First-principles data

- SnGeSi₂O₈ [Pmmm], neutral silicon monovacancy (site 2 of 2), 36-atom cell: GGA-PBEsol (remark: doubtful: the moment doesn't fit the electron count, so bands are partly filled on this k-mesh) total magnetic moment per cell 3.376 μB, largest single-site spin moment (m_max) 0.495 μB
- AlB2-type TaB₂ [P6/mmm]: AM05 (remark: doubtful) DOS within ~0.4 eV of EF 0.318 states/eV per atom
- CrWB₈ [C2/m], neutral boron monovacancy (site 1 of 4), 30-atom cell: GGA-PBE average outward movement of the atoms coordinating the defect site 0.042 Å, maximum change in position of a host atom 0.086 Å
- TiSiC2 [R3m]: GGA-PBE theoretical Eg^dir 1.390 eV
- Bi₃Sb [Fm-3m]: PET-OMat-S (machine-learned potential) (remark: doubtful: the cell and its end members may not have kept one structure) ΔE_mix vs. Im-3m Sb and Im-3m Bi -4.482 meV per atom
- Zr₂Hf₃Se₁₀ [P-3m1], neutral interstitial hydrogen atom, 45-atom cell: DFT-LDA (remark: doubtful) total magnetic moment per cell 0.001 μB, largest single-site spin moment (m_max) 0.000 μB
- SnSb₂Se₂Te₂ [R3m], atomically thin sheet, 1 layer: DFT-LDA energy of cleavage 0.40 J m⁻²
- AuGa [Pnma]: GGA-PBE volume per atom 18.5 Å³/atom [measured: volume = 17.14 Å³/atom (diffraction)]